{"compound": "monoclinic ZrO2", "space_group": "P21/c", "method": "PBE0", "volume per atom [Å3/atom]": 11.7, "observed": "volume = 11.72 Å³/atom (diffraction)"}
{"compound": "orthorhombic SrAuGa", "space_group": "Imm2", "method": "r2SCAN", "volume per atom [Å3/atom]": 23.8}
{"compound": "Mg2InSbO6", "space_group": "R3", "method": "HSE06", "volume per atom [Å3/atom]": 11.2}
{"compound": "X2-yttrium orthosilicate", "space_group": "C2/c", "method": "r2SCAN+rVV10", "volume per atom [Å3/atom]": 13.2, "observed": "volume = 13.83 Å³/atom (diffraction)"}
{"compound": "monoclinic HgSnGeAsP", "space_group": "Pm", "method": "HSE06", "volume per atom [Å3/atom]": 25.2}
{"compound": "hexagonal MoCo3", "space_group": "P-6m2", "method": "r2SCAN", "volume per atom [Å3/atom]": 12.1, "observed": "MoCo3 (P63/mmc): volume = 11.69 Å³/atom (diffraction)"}
{"compound": "cubic MnSc2O4", "space_group": "Fd-3m", "method": "r2SCAN+U", "volume per atom [Å3/atom]": 12.3}
{"compound": "rhombohedral Sb2Te2S", "space_group": "R-3m", "method": "r2SCAN+D4", "volume per atom [Å3/atom]": 30.2}
{"compound": "BaMgCoN2", "space_group": "C2/m", "method": "r2SCAN", "volume per atom [Å3/atom]": 17.4}
{"compound": "monoclinic TiSi2O6", "space_group": "C2/c", "method": "HSE06", "volume per atom [Å3/atom]": 11.7}
{"compound": "Cd3In2S6", "space_group": "R3", "method": "r2SCAN+rVV10", "volume per atom [Å3/atom]": 25.7}
{"compound": "Sc2Nb3Ge3", "space_group": "Amm2", "method": "r2SCAN", "volume per atom [Å3/atom]": 18.0}